DFT results

cubic ordered Ba$_{0.5}$Ca$_{0.5}$Sn$_{2}$ (space group No. 216) by r²SCAN -> distance between nearest tin atoms 3.12 Å, distance between the nearest barium and tin atoms 3.73 Å, distance between the nearest calcium and tin atoms 3.75 Å
orthorhombic BaCa$_{2}$Ga$_{2}$Ge$_{2}$ (space group No. 71) by r²SCAN -> E$_{f}$ -0.7 eV per atom
orthorhombic LiHgZn$_{2}$F$_{8}$ (space group No. 65) by r²SCAN -> site-averaged Hg spin moment (incl. induced contributions) 1 Bohr magnetons
orthorhombic Mn$_{3}$B$_{4}$ (space group No. 71) by r²SCAN -> volume-normalised absorption cross-section of a small spherical particle in water over 400–700 nm 16 μm²/μm³, volume-normalised absorption cross-section of a small spherical particle in water over 700–1350 nm 5.5 μm²/μm³
monoclinic La$_{3}$IrZn$_{3}$ (space group No. 12) by r²SCAN -> distance between the nearest iridium and zinc atoms 2.61 Å, distance between nearest zinc atoms 2.65 Å, distance between the nearest lanthanum and iridium atoms 2.90 Å, distance between the nearest lanthanum and zinc atoms 3.13 Å
cubic Ag$_{2}$Ir$_{2}$O$_{7}$ (space group No. 227) by r²SCAN -> E$_{f}$ -0.6 eV per atom
tetragonal Rb$_{5}$Au$_{2}$I (space group No. 140) by r²SCAN -> mean Bader effective charge Q$_{B}$ of Rb 0.67 e, mean Bader effective charge Q$_{B}$ of Au -1.11 e, mean Bader effective charge Q$_{B}$ of I -0.97 e
tetragonal Ti$_{2}$MnCo (space group No. 123) by r²SCAN -> distance between the nearest titanium and cobalt atoms 2.56 Å, distance between the nearest titanium and manganese atoms 2.56 Å
BaAu12Ga6 (space group R-3m) by r²SCAN -> width of the hyperbolic region 0.00 eV, mean imaginary dielectric constant ε₂ due to interband transitions at wavelengths of 800 to 2500 nm 60
half-Heusler NbCoSb by r²SCAN with spin–orbit coupling -> orbital magnetic moment of niobium with spins along the a axis -0.018 Bohr magnetons, orbital magnetic moment of cobalt with spins along the a axis 0.026 Bohr magnetons
Mg2TeSe (space group R-3m) by r²SCAN -> E$_{f}$ -1.2 eV per atom
tetragonal SrPt$_{2}$Au$_{4}$ (space group No. 139) by r²SCAN -> DOS at the Fermi level (SOC included) 0.41 per eV per atom
orthorhombic Ca$_{2}$TiO$_{4}$ (space group No. 62) by r²SCAN -> electron band mass 1.20 m_0
YMn2C2 (space group Fddd, #70) by r²SCAN -> bulk modulus B 135 GPa
Ni7Pt4 (space group P-1) by r²SCAN -> number of electrons in occupied 3d states per Ni atom 8.8, normalized first moment of the occupied Ni 3d projected density of states about E$_{F}$ -2.15 eV, number of electrons in occupied 5d states per Pt atom 9.0, normalized first moment of the occupied Pt 5d projected density of states about E$_{F}$ -3.94 eV
hexagonal LaPtAl (space group No. 189) by r²SCAN -> bulk modulus B 95 GPa
tetragonal Ti$_{12}$PdZn$_{3}$ (space group No. 123) by r²SCAN -> ρλ product along the least favorable axis 41.9 ×10⁻¹⁶ Ω m², spin polarization of the current 2 %
C49 zirconium disilicide by r²SCAN -> interband contribution to ε$_{2}$ at 3 eV 20, interband contribution to ε$_{2}$ at 5 eV 14
Rb2OsCl6 (space group I4/mmm) by HSE06 -> calculated minimum direct energy gap 1.57 eV
rhombohedral Hf$_{2}$CuZn$_{16}$ (space group No. 160) by r²SCAN -> ρλ product along the least favorable axis 21.5 ×10⁻¹⁶ Ω m²
TlCaAcCl6 (space group P-31c) by r²SCAN+rVV10 -> mean Bader effective charge Q$_{B}$ of Tl 0.79 e, mean Bader effective charge Q$_{B}$ of Ca 1.60 e, mean Bader effective charge Q$_{B}$ of Ac 2.27 e, mean Bader effective charge Q$_{B}$ of Cl -0.78 e
Rb2CdPuO6 (space group Fm-3m) by HSE06 -> calculated minimum direct energy gap 2.15 eV
K5NaO2Se (space group P4/mmm) by r²SCAN with spin–orbit coupling -> spin-splitting energy ΔE (VB) 0.00 meV, valence-band spin-splitting coefficient α 0.00 eV Å, CB spin splitting 0.00 meV, conduction band spin splitting parameter α$_{c}$ 0.00 eV Å
monoclinic AgMnAs$_{2}$O$_{7}$ (space group No. 5) by r²SCAN+U -> electric field gradient V$_{zz}$ at As 12.0 ×10²¹ V/m², As quadrupolar asymmetry parameter η$_{Q}$ 0.72, absolute value of the nuclear quadrupole coupling constant of arsenic 90.0 MHz, position of the highest-frequency peak in the arsenic NQR spectrum 48.8 MHz
monoclinic CrTaS$_{4}$ (space group No. 10) by r²SCAN+rVV10 -> modulus of rigidity 22.4 GPa, Young's modulus 56.2 GPa, Poisson's ratio 0.25, crystallographic density D$_{x}$ 5.03 g/cc, B 31.1 GPa, universal anisotropy index A^U 9.3
cubic Cs$_{2}$AgErCl$_{6}$ (space group No. 225) by r²SCAN+rVV10 -> mean Bader effective charge Q$_{B}$ of Cs 0.88 e, mean Bader effective charge Q$_{B}$ of Ag 0.65 e, mean Bader effective charge Q$_{B}$ of Er 2.10 e, mean Bader effective charge Q$_{B}$ of Cl -0.75 e
rhombohedral aluminum (space group No. 166) by r²SCAN -> plasma frequency ω$_{p}$ 11.51 eV, RMS Fermi velocity 14.7 ×10⁵ m/s, product of electrical resistivity ρ and carrier mean free path λ 5.71 ×10⁻¹⁶ Ω m², minimum plasma energy ħω_p 11.21 eV, maximum plasma frequency 12.07 eV, electrical resistivity times electron mean free path (ρ·λ) for transport along the best axis 5.35 ×10⁻¹⁶ Ω m²; vs measured: Al (Fm-3m): plasma energy 14.76 eV (Drude fit to measurements, epsilon infinity taken as 1), product of resistivity and mean free path 7.6 10⁻¹⁶ Ω m² (single crystal, by Fuchs' model, residual resistivity against thickness)
rhombohedral Y$_{8}$Ge$_{3}$PSe$_{3}$ (space group No. 166) by r²SCAN+rVV10 -> real part ε$_{1}$ of the complex permittivity for 633 nm light 5.6, imaginary relative permittivity (2nk) at 633 nm 11
olshanskyite (Ca$_{2}$[B$_{3}$O$_{3}$(OH)$_{6}$](OH)·3H$_{2}$O) by r²SCAN -> average Bader volume of Ca 11.7 Å³, average Bader volume of H 1.8 Å³, average Bader volume of B 1.2 Å³, average Bader volume of O 15.1 Å³
K3Ta3O6(BO3)2 (space group P-62m) by r²SCAN -> number of electrons in occupied 3p states per K atom 6.0, DOS-weighted average of E − E$_{VBM}$ over occupied K 3p states -11.40 eV, number of electrons in occupied 5d states per Ta atom 2.3, DOS-weighted average of E − E$_{VBM}$ over occupied Ta 5d states -3.72 eV, number of electrons in occupied 2p states per B atom 1.1, DOS-weighted average of E − E$_{VBM}$ over occupied B 2p states -4.47 eV
Cd3BeSe4 (space group P-43m) by r²SCAN+rVV10 -> electric field gradient V$_{zz}$ at Cd 6.80 ×10²¹ V/m², Cd quadrupolar asymmetry parameter η$_{Q}$ 0.00, electric field gradient V$_{zz}$ at Be 0.00 ×10²¹ V/m², electric field gradient V$_{zz}$ at Se 3.78 ×10²¹ V/m², Se quadrupolar asymmetry parameter η$_{Q}$ 0.00
tetragonal Ba$_{3}$Ga$_{2}$O$_{6}$ (space group No. 139) by r²SCAN shifted to the HSE06 gap -> calculated absorption onset relative to the band gap 0.52 eV, threshold energy for direct absorption of 10 per micrometer 4.27 eV, direct contribution to the absorption coefficient at 589 nm 0.00 per μm, ideal PCE at 0.5 μm absorber thickness (direct transitions only) 4.1 %